DFT results

| compound | symmetry | case | theory | remark | result | measured |
|---|---|---|---|---|---|---|
| SnInLi2 | Fm-3m | - | r2SCAN | doubtful | mean Fermi velocity ⟨v_F⟩ 12.12 10⁵ m/s | - |
| CuLi2TeS3I | Cm | biaxially strained by +2% in the (010) plane | PET-OMat-S (machine-learned potential) | - | E(ε) − E(0) 3.094 meV atom⁻¹; avg. in-plane stress (+ = tension) 0.977 GPa | - |
| GeSiO4 | I-4m2 | - | r2SCAN | - | calculated band gap 4.2 eV | - |
| PtHfRb4Br12 | P-3m1 | - | PBEsol | - | density ρ 4.641 g/cm^3; mean nearest-neighbour distance 2.764 angstrom; lattice constant a 7.345 angstrom; unit cell dimension c 12.82 angstrom; average Hf-site bond length (6 nearest neighbors) 2.598 angstrom | - |
| V2MoO8 | - | sheet | PBEsol | - | orientationally averaged effective hole mass (harmonic average) 7.348 mₑ | - |
| PbTiO3 | Amm2 | +1.5% biaxial strain in the (001) plane | PBE | - | cell volume per atom 13 Å³ per atom | unstrained PbTiO3 (P4mm): volume 12.62 Å³/atom (298 K, diffraction) |
| rock-salt NaCl | Fm-3m | +1% uniaxial strain along [001] | HSE06@PBE | - | calculated band gap 6.5 eV | unstrained NaCl (Fm-3m): band gap 9.0 eV (approximate value) |
| MoW2Nb | Pmmm | - | PBEsol | - | E_form -0.1 eV per atom | - |
| Bi2ScLiO7 | C2 | - | PBE | - | polycrystalline shear modulus in the Voigt-Reuss-Hill approximation 35.06 GPa; Young's modulus (Voigt–Reuss–Hill average) 91.57 GPa; VRH Poisson's ratio 0.306; longitudinal sound speed in the polycrystalline material 4.463 km s⁻¹; polycrystalline shear wave velocity 2.361 km s⁻¹ | - |
| TaNbSb2 | C2 | - | PBE | - | cell volume per atom 21 Å³ per atom | - |
| Ta3SnSe8 | - | sheet, on the lattice of Ti3SnSe8 | PBEsol | - | mean nearest-neighbour distance 2.588 angstrom; height difference Δz between the highest and lowest atoms 3.180 angstrom; average Ta-site bond length (6 nearest neighbors) 2.584 angstrom | - |
| Pb2HfTiO6 | Pmm2 | - | PBE | - | E_form -2.5 eV per atom | - |
| Al2PAs | R3m | - | PET-OMAD-S (machine-learned potential) | - | cell volume per atom 22 Å³ per atom | - |
| TaSi2C3 | P3m1 | - | PET-MAD-S 1.6 (machine-learned potential) | - | elastic tensor component C44 88.34 GPa; VRH Poisson's ratio 0.253; longitudinal sound speed in the polycrystalline material 7.579 km s⁻¹; polycrystalline shear wave velocity 4.360 km s⁻¹; Debye temperature from elastic constants 636.8 K | - |
| AlGaN2 | P3m1 | cell parameters taken from InAlN2 | r²SCANh | - | calculated minimum direct band gap 2.583 eV | - |
| Cd2ZnSeTe2 | P3m1 | +0.8% biaxial strain in the (10-10) plane | Stillinger-Weber (force field) | - | cell volume per atom 30 Å³ per atom | - |